MACE-MPA-0 (machine-learned potential) gives La3FeAl2O9 [P4/mmm] (-1% biaxial strain in the (001) plane) an energy relative to the unstrained structure of 2.521 meV per atom and a half-trace of the in-plane stress tensor (compression negative) of -3.583 GPa. Stillinger-Weber (force field) predicts that Cd4S2SeTe [R3m, no. 160] (+2% biaxial strain in the (0001) plane, other dimensions held) has an energy relative to the unstrained structure of 8.527 meV per atom and a half-trace of the in-plane stress tensor (compression negative) of 2.365 GPa. PBE+U predicts that Gd3AsO7 [C222_1, no. 20] has a volume per atom of 13.3 Å^3/atom. PET-OMAD-S (machine-learned potential) predicts that In2AlAs3 [P-3m1] has a lowest ω_opt(Γ) (< 0 if imaginary) of 62.66 1/cm. MACE-MPA-0+D3(BJ) (machine-learned potential) gives NiBrI [R3m, no. 160] (+3% biaxial strain in the (0001) plane) an energy relative to the unstrained structure of 12.22 meV per atom and a half-trace of the in-plane stress tensor (compression negative) of 2.366 GPa. r²SCAN gives CsAgF3 [I4/mcm] (-2.4% biaxial strain in the (100) plane) a c of 8.519 Å, a ρ of 5.779 g cm⁻³, a mean nearest-neighbour distance of 2.306 Å, a min. Ag–1NN distance of 2.104 Å, a distance from Ag to its farthest first-shell neighbor of 2.130 Å and a perpendicular strain ε_⊥ along the (100) normal of 2.837 %. As measured, unstrained CsAgF3 (tetragonal distorted perovskite, I4/mcm) has a = 6.489, c = 8.52 Å. PBEsol gives ordered Mg0.375Zn0.625O [Pm, no. 6] (Pm order with 46% unlike pairs) a ρ of 4.619 g cm⁻³, a mean nearest-neighbour distance of 1.970 Å, a cell parameter a of 7.642 Å, a length of lattice vector b of 3.261 Å, a c of 7.642 Å and a lattice angle β of the conventional cell of 94.97 deg. PBE predicts that rhombohedral lanthanum ferrite has a highest spin magnetic moment among all atomic sites of 3.904 μB. Experiment gives LaFeO3 (orthorhombic perovskite, Pnma) an ordered moment of 3.9 μB (for Fe). PBEsol predicts that Ge3Si2C [P3m1, no. 156] has a volume per atom of 18.2 Å^3/atom. PBEsol gives SmLaRh2Pt2 [Imm2, no. 44] (+3% biaxial strain in the (001) plane, other dimensions held) a net magnetization of 0.95 μB/atom. revPBE gives ordered Ta0.5Nb0.5Mo [P2/m, no. 10] a N(E) within ~0.2 eV of E_F of 0.654 states/eV per atom and a mean Fermi velocity ⟨v_F⟩ of 6.228 10⁵ m/s. r2SCAN+SOC gives ZrPb2O6 [C222] (at 1.5 GPa) a calculated lowest direct band-gap energy E_dir of 2.251 eV.